formula; space group; system; method; remark; result; expt.
CdMg2TeSe2; P21, #4; -; DFT (PBEsol); -; me* 0.15 m0; -
Cu3Pt; P63/mmc, #194; -; DFT (PBEsol); -; "density of electronic states g(E) within roughly 0.2 eV on either side of the Fermi level 0.373 states/eV per atom; Voigt–Reuss–Hill shear modulus 55.66 GPa; Hill-averaged Young's modulus 152.4 GPa; ΔE relative to Pm-3m 22.53 meV atom⁻¹; isotropic Poisson ratio (VRH) 0.369; longitudinal acoustic velocity (polycrystalline average) 4.547 km/s"; -
Pb5SnC2; I-4, #82; -; HSE12s; -; density of electronic states g(E) within roughly 0.4 eV on either side of the Fermi level 0.204 states/eV per atom; -
AlInPSb; R3m, #160; -; HISS; -; V/N 27.0 Å³/atom; -
PtMg3Si3Ge2; P-62m, #189; -; r2SCAN+rVV10; -; V/N 17.0 Å³/atom; -
MgBeSi2P4; I-4; -; MS1; -; me* 0.37 m0; -
CaAg2Ge2; I4/mmm; +1% uniaxial strain along [110]; PET-MAD-S 1.6 (machine-learned potential); without LO-TO splitting; top zone-centre optical mode 264 cm⁻¹; -
ZnPb2I6; C2/m; -; DFT-LDA; -; enthalpy of formation -0.86 eV atom⁻¹; -
Heusler MnCo2Si; Fm-3m; -; PET-OMat-S (machine-learned potential); -; V/N 11.2 Å³/atom; volume 11.09 Å³/atom (diffraction)
o-hafnium oxide; Pca21, #29; under uniaxial strain of -0.5% in the [100] direction; PET-OMAD-S (machine-learned potential); -; "strain energy 0.294 meV atom⁻¹; uniaxial stress (tension positive) -1.685 GPa"; -
AlGaScN3; P3m1, #156; biaxially strained by +1.5% in the (0001) plane; DFT-LDA; -; calculated minimum direct band gap 2.037 eV; -
silver tetracyanoborate; P-43m, #215; -; DFT (PBEsol); -; "lowest Γ-point phonon frequency excluding acoustic modes (imaginary reported as negative) 54.88 cm⁻¹; average electronic part of the relative permittivity 2.631; static refractive index n(0) averaged over directions 1.622; birefringence (ne − no) 0.000"; -
TaPd; P4/mmm; -; hybrid DFT (HSE06); -; calculated Eg 0.00 eV; -
ZnAgSO4F; C2/c, #15; -; DFT (r2SCAN); -; lowest Γ-point phonon frequency excluding acoustic modes (imaginary reported as negative) 25.72 cm⁻¹; -
InSbSe3; Cmc21; -; mTASK; -; reciprocal of the direction-averaged inverse hole effective mass 0.495 m0; -
ZrMoS4; Pm; -; DFT (r2SCAN); -; density of electronic states g(E) within roughly 0.2 eV on either side of the Fermi level 0.574 states/eV per atom; -